DFT results

formula & symmetry & experiment & functional & mean atomic volume [A^3/atom] \\
\hline
Bi2Na2SrZn & R-3m & - & HSE06 & 35.5 \\
Ba2MoO6Pb & R3 & - & r2SCAN & 16.1 \\
Li4Al3Si3O12Cl & P-43n & - & r2SCAN & 13.0 \\
HfTiN2 & R-3m & - & r2SCAN & 10.6 \\
AsCa3Cl3 & Pm-3m & - & r²SCANh & 27.1 \\
Al5PdSc & P4/mmm & - & PBEsol & 17.0 \\
Mn3S2Se & Imm2 & - & HSE06+D3 & 22.2 \\
BaP2Re2 & I4/mmm & - & PBEsol & 19.8 \\
B2BrClSe6Tl8 & Amm2 & - & r2SCAN & 31.1 \\
AsHO2 & P2_1 & - & r²SCAN+D4 & 12.3 \\
α-HgNa & - & volume 25.26 Å³/atom (diffraction) & r2SCAN & 24.9 \\
GaInNa2S4 & I-4 & - & r²SCAN+rVV10 & 24.0 \\
ScZr2O5Br & Pmmn & - & r²SCAN+D4 & 14.1 \\
KAg2As & P4/nmm & - & r2SCAN & 27.2 \\
LiBiSeBr2 & Cmc21 & - & r²SCAN+D4 & 26.0 \\
3R-NbS2 & R3m & - & r2SCAN & 20.7 \\
B6Mo2Th & Immm & - & r2SCAN & 10.6 \\
AlInPd5 & P4/mmm & - & r2SCAN & 16.1 \\
FeLu2N3 & Immm & - & r2SCAN & 11.8 \\
BaSrZnN2 & P4/mmm & - & r²SCAN+rVV10 & 20.6 \\
Na6SbSn & P-6m2 & - & r2SCAN & 30.1 \\
half-Heusler CuMgSb & - & volume 19.55 Å³/atom (diffraction) & HSE06 & 19.9 \\
SrPb4(PO4)3(OH) & P63 & - & r2SCAN & 14.3 \\
La2LiRu & Fm-3m & - & r2SCAN & 24.1 \\